CsAuBr2 (space group C2/c) was studied in r2SCAN+rVV10, where its atomic volume equals 36.3 Å^3/atom.
Tl2P2S6 (space group Immm) was studied in r2SCAN+rVV10, where its atomic volume equals 24.2 Å^3/atom. Measurements on it find a volume of 24.65 Å³/atom (diffraction).
Within r2SCAN meta-GGA, Ba3Pb2Al2O10 (space group P-3m1) is found to have an atomic volume of 17.5 Å^3/atom.
ordered Hf2Ta0.5Nb1.5O9 (space group P1) was studied in r2SCAN+rVV10, where its atomic volume equals 10.2 Å^3/atom.
Li2CrF4 (space group P4/mcc) was studied in r2SCAN+U, where its atomic volume equals 14.2 Å^3/atom.
ZrNBr (space group R-3m) was studied in r2SCAN meta-GGA, where its atomic volume equals 19.4 Å^3/atom. In the lab, ZrNBr (Pmmn) shows a volume of 21.37 Å³/atom (diffraction).
Within r2SCAN meta-GGA, KCu3NiO6 (space group R-3m) is found to have an atomic volume of 15.9 Å^3/atom.
Ruddlesden-Popper Ba2SnO4 (space group I4/mmm) was studied in HSEsol, where its atomic volume equals 15.9 Å^3/atom. In experiments on it, the volume is 16.17 Å³/atom (diffraction).
Within HSE06 hybrid DFT, KSiBO4 (space group C2) is found to have an atomic volume of 12.1 Å^3/atom.
SrLu2Se4 (space group Pnma) was studied in r2SCAN+rVV10, where its atomic volume equals 26.3 Å^3/atom.
TlFe3S3 (space group P-3) was studied in r2SCAN+rVV10, where its atomic volume equals 19.2 Å^3/atom.
ZnAl4TcSe8 (space group P-4) was studied in r2SCAN+rVV10, where its atomic volume equals 24.5 Å^3/atom.